Computed values

hexagonal zinc selenide, (0001) plane strained biaxially by +1.5% / PBE / volume 24.1 Å³/atom; vs experiment: unstrained ZnSe (P63mc): volume = 22.39 Å³/atom (diffraction)
nickel monoaluminide (NiAl) (space group #166), (0001) plane strained biaxially by +0.8% / PBE / density of states within about 0.2 eV of the Fermi level 0.406 states/eV per atom / mean Fermi velocity 6.321 10⁵ m/s / energy relative to the unstrained cell 1.319 meV/atom / mean in-plane stress, positive in tension 2.109 GPa
Y2MgP2Br2 (space group #160) / PBE / formation energy -1.33 eV/atom
TiAlSb2 (space group #115) / SevenNet-l3i5 (machine-learned potential) / volume 30.9 Å³/atom